DFT results

| Compound | Symmetry | Case | Theory | Remark | Calculated energy gap [eV] | experiment |
|---|---|---|---|---|---|---|
| CsLiPtF<sub>6</sub> (cesium lithium platinum fluoride) | P312 | - | HSE | - | 4.93 | - |
| PtPd2In3 | P4/mmm | - | HSEsol+SOC | - | 0.00 | - |
| ordered RbVBr<sub>1.5</sub>Cl<sub>1.5</sub> | Pm | - | HSE | not the ground state | 3.23 | - |
| CsTaOBr4 | C2, #5 | - | LDA | - | 2.21 | - |
| ordered Zr<sub>0.5</sub>Ti<sub>0.5</sub>O<sub>2</sub> | I-4m2 | - | r²SCAN | - | 2.62 | Zr0.5Ti0.5O2 (alloy, Pbcn): band gap = 3.65 eV (diffuse reflectance at room temperature) |
| rutile-type IrO<sub>2</sub> | - | +2% uniaxial strain parallel to [100] | LDA | - | 0.00 | unstrained IrO2 (rutile, P42/mnm): band gap = 0 eV (metallic, no gap) |
| K<sub>2</sub>LiTlCl<sub>6</sub> (potassium lithium thallium chloride) | Fm-3m | - | LDA (VWN) | - | 1.49 | - |
| ordered CsSbS<sub>0.5</sub>TeSe<sub>0.5</sub> | P1 | fixed Rb<sub>2</sub>Sb<sub>2</sub>STe<sub>2</sub>Se cell | DD-RSH-CAM | - | 2.15 | - |
| Ta-W compound Ta<sub>3</sub>W<sub>5</sub> | I-4m2 | - | r²SCAN | - | 0.00 | - |
| AgAsO<sub>3</sub> | C2/m | - | LDA | - | 0.23 | - |
| InAl4As2Sb3 | Cm | +1% uniaxial strain along [010] | r²SCAN | - | 1.19 | - |
| Ba2STe | R-3m | on the lattice of Pb2STe | M06-SX | - | 1.65 | - |